formula	symmetry	system	measured	functional	remark	result
Nb<sub>5</sub>P<sub>6</sub>	P6<sub>3</sub>/mcm	-	-	DFT-LDA	-	atomic volume 16 Å3/atom
double perovskite AlSr<sub>2</sub>SbO<sub>6</sub>	-	-	-	HSE06@PBE	-	computed band gap 4.1 eV
MgGeO3	P4mm	-	MgGeO3 (Pbca): optical gap 5.68 eV (polycrystal, 295 K, diffuse reflectance)	DFT-LDA	-	computed band gap 1.2 eV
Sn2Sb2Se5	Cm	+2.4% biaxial strain in the (001) plane	-	GGA-PBEsol	-	mean in-plane stress (negative in compression) 2.085 GPa
SnGeSi<sub>2</sub>O<sub>8</sub>	Pm	+1.6% [001] uniaxial strain	-	r2SCAN meta-GGA	-	atomic volume 9 Å3/atom
Al<sub>2</sub>W<sub>3</sub>Hf<sub>3</sub>C<sub>4</sub>	P3m1	-	-	SCAN	-	density of electronic states g(E) within roughly 0.4 eV on either side of the Fermi level 0.349 states/eV per atom
CoFeMn	I4mm	sheared by +2.25% between the [100] and [001] axes	-	GGA-PBEsol	doubtful	computed band gap 0.0 eV
Al<sub>2</sub>LuLaO<sub>6</sub>	R32	in the LaScAl<sub>2</sub>O<sub>6</sub> lattice	-	GGA-PBE	doubtful	average distance from the Lu site to its 3 nearest neighbors 2.227 Å
InPt<sub>4</sub>La	F-43m	(001) biaxial strain, ε = +1%	-	r2SCAN meta-GGA	-	density of electronic states g(E) within roughly 0.2 eV on either side of the Fermi level 0.431 states/eV per atom
CaH2O2	P-3m1	+1.5% biaxial strain in the (0001) plane	unstrained CaH2O2 (P-3m1): volume 10.96 Å³/atom (diffraction)	r²SCAN+D4	-	atomic volume 11 Å3/atom
Zr<sub>2</sub>S<sub>2</sub>SeTe	P3m1	-	-	PET-OMat-S (machine-learned potential)	doubtful: it includes the strain energy of another functional's geometry	E<sub>f</sub> -1.3 eV per atom
Ru2Co4NiPt	P2/m	+3% biaxial strain in the (010) plane	-	GGA-PBE	-	unit-cell edge length a 4.596 Å; length of lattice vector b 2.560 Å; c lattice constant 8.912 Å; calculated density 11.10 g/cc; nearest-neighbor distance averaged over all atoms 2.560 Å; smallest first-neighbour distance of platinum 2.560 Å